First-principles data

crystal; symmetry; system; functional; remark; result; observed
B2MgO6Si; R-3; -; PBEsol; -; "shear modulus (Hill average) 111.8 GPa; Young's modulus (Hill average) 275.6 GPa; elastic constant C11 450.3 GPa; elastic constant C12 111.3 GPa; elastic constant C13 65.60 GPa"; -
Cu4In2TiZr; P4/mmm; -; PET-OMat-S (machine-learned potential); without LO-TO splitting; highest zone-center phonon 223 cm-1; -
Al2GaN3; I-4m2; -1.5% uniaxial deformation along [001]; PBEsol; -; volume 10.7 Å³/atom; -
Pb6S3SnTe4; Cm; -; PBEsol; doubtful: a label or description may not fit the structure that was computed; mean distance from the Pb site to its first shell of neighbours 2.978 Å; -
carbon dioxide (CO2); R-3m; P = 3 GPa; rVV10; without LO-TO splitting; highest zone-center phonon 2253 cm-1; CO2 (alpha-CO2 (cubic), Pa-3): highest zone-centre phonon = 2344 cm⁻¹ (film, 65 K, infrared transmission spectroscopy)
ClF6Rb; R-3m; constrained to the RbBrF6 lattice; r²SCAN0; -; calculated smallest direct gap 5.463 eV; -
Ba2STe; R3m; -; PBEsol; -; calculated band gap 2.22 eV; -
RbTcF6; Fm-3m; +2% biaxial strain in the (110) plane; PET-OMat-S (machine-learned potential); without LO-TO splitting; highest zone-center phonon 625 cm-1; -
FeLa2NiO6; R-3; -; PBEsol+SOC; -; calculated band gap 0.00 eV; -
RuIr7; Fm-3m; -; PET-OMAD-S (machine-learned potential); -; "shear modulus (Hill average) 262.9 GPa; Young's modulus (Hill average) 641.6 GPa; elastic constant C11 674.0 GPa; elastic constant C12 237.0 GPa; elastic constant C44 297.4 GPa; Poisson's ratio (Hill average) 0.221"; -
PdCuBiO; P4/nmm; -; HSE06; -; volume 18.8 Å³/atom; -
AuCl2Li; I-42d; -; r2SCAN; -; "lowest optical phonon at the zone centre (negative if imaginary) -76.03 cm⁻¹; mean electronic relative permittivity 3.556; long-wavelength refractive index (mean over directions) 1.886"; -
cadmium diarsenide (CdAs2); I4122; (110) in-plane biaxial strain of -3%; HSE06; -; strain normal to the (110) plane 1.807 %; -
As2BaLi4; R-3m; -; PBEsol; -; lowest optical phonon at the zone centre (negative if imaginary) 77.27 cm⁻¹; -
H2K2S; C2/c; -; SCAN+rVV10; -; calculated smallest direct gap 4.322 eV; -
hexagonal Gd2O3; P-3m1; +2.25% shear strain between [1-100] and [0001]; r2SCAN; -; magnetic moment 2.80 μB/atom; -
GaOPS2Se; P1; -; r²SCAN+D3(BJ); -; "mean electronic relative permittivity 4.707; long-wavelength refractive index (mean over directions) 2.170"; -
HfO4Sn; Pmn21; -; PBEsol; doubtful: two programs disagree under PBEsol; mean lattice thermal conductivity at 300 K with a single isotope of each element 19.63 W/(m K); -
F6HfHg; Fm-3m; -; PET-MAD-S 1.6 (machine-learned potential); -; lowest optical phonon at the zone centre (negative if imaginary) -38.87 cm⁻¹; -
ZrTa2GaC2; P63mc; -; MACE-MPA-0 (machine-learned potential); -; lowest optical phonon at the zone centre (negative if imaginary) 45.30 cm⁻¹; -
alpha-tin; -; (001) in-plane biaxial strain of +1.2%; PBEsol; -; "density of states within about 0.2 eV of the Fermi level 0.078 states/eV per atom; energy relative to the unstrained cell 1.422 meV/atom; mean in-plane stress, positive in tension 0.683 GPa"; -
As3BGa4Sb2; Cm; -; PBEsol; without LO-TO splitting; highest zone-center phonon 581 cm-1; -
Au4BaLaPd6; Immm; -; WC; -; formation energy -0.54 eV/atom; -
BeHg3TeS3; R3m; -; GW (G0W0@r²SCAN); -; calculated band gap 1.19 eV; -